Simulation summary

formula & symmetry & system & observed & theory & remark & ω_max(Γ) [cm-1] \\
\hline
rhombohedral As & - & under uniaxial strain of +2% in the [1-100] direction & unstrained As (R-3m): highest zone-centre phonon 255.7 cm⁻¹ (single crystal, Raman scattering at room temperature) & PET-OMAD-S+D3(BJ) (machine-learned potential) & doubtful: it relaxed to a cell whose proportions differ from the given one's by over 8%; without LO-TO splitting & 226 \\
Zr3VCN3 & No. 123 & - & - & MACE-MPA-0 (machine-learned potential) & not the ground state; without LO-TO splitting & 483 \\
Mg-Y-Fe compound Mg3Y4Fe2 & No. 10 & - & - & PBEsol & without LO-TO splitting & 291 \\
K2AcBiSe4 (potassium actinium bismuth selenide) & No. 10 & - & - & PET-MAD-S 1.6 (machine-learned potential) & without LO-TO splitting & 153 \\
Mg2Pb3SSe4 & No. 160 & - & - & PET-OMat-S (machine-learned potential) & without LO-TO splitting & 269 \\
BaAg2AlSe4 (barium silver aluminum selenide) & No. 23 & - & - & PET-OMat-S (machine-learned potential) & without LO-TO splitting & 334 \\
CsAgO2 (cesium silver oxide) & No. 47 & - & - & PBEsol & without LO-TO splitting & 550 \\
Al2B2P3As & No. 156 & - & - & PET-MAD-S 1.6 (machine-learned potential) & without LO-TO splitting & 731 \\
La2YBiO4Te2 & Amm2 & - & - & r²SCAN & without LO-TO splitting & 526 \\
Au-Cu compound Au2Cu3 & No. 166 & - & - & EAM (force field) & without LO-TO splitting & 214 \\
Pb2YFe3O8 (lead yttrium iron oxide) & No. 123 & - & - & PET-OMat-S (machine-learned potential) & without LO-TO splitting & 650 \\
Ru-Cu-Al compound Ru2CuAl6 & No. 71 & - & - & PBEsol & without LO-TO splitting & 336 \\
Hf-V-Rh compound Hf3VRh4 & No. 139 & - & - & PET-OMat-S (machine-learned potential) & without LO-TO splitting & 185 \\
ZnSe & P63mc & - & ZnSe (zincblende, F-43m): highest zone-centre phonon 207 cm⁻¹ (Raman scattering) & r²SCAN & without LO-TO splitting & 247 \\
Ni-Cu-Al compound NiCu5Al4 & No. 156 & - & - & SevenNet-l3i5 (machine-learned potential) & without LO-TO splitting & 326 \\
MnNi5 & P-62m & - & - & MEAM (force field) & without LO-TO splitting & 293 \\
Pb2MgZnTe4 & Pm & - & - & PBEsol & without LO-TO splitting & 266 \\
Zr2WGe6 (zirconium tungsten germanide) & No. 21 & - & - & PBEsol & without LO-TO splitting & 267 \\
C10Br22 & P-1 & - & - & rVV10 & doubtful: the cells may differ in a second way, such as a distortion that only some of them made, so their differences needn't come from the stated change; without LO-TO splitting & 1512 \\
CdCo7O8 (cadmium cobalt oxide) & No. 156 & - & - & MACE-MPA-0 (machine-learned potential) & not the ground state; without LO-TO splitting & 530 \\
V4AuAlGe2 & P-6m2 & - & - & MACE-MPA-0 (machine-learned potential) & without LO-TO splitting & 340 \\
Ru-Al-Co compound Ru2Al2Co & No. 160 & - & - & MACE-MPA-0 (machine-learned potential) & without LO-TO splitting & 336 \\
TaNi3Si2 (tantalum nickel silicide) & No. 12 & - & - & PET-OMat-S (machine-learned potential) & without LO-TO splitting & 477 \\
Ce-Ir-Al-Sn compound CeIrAl4Sn2 & No. 123 & - & - & r²SCAN & without LO-TO splitting & 379 \\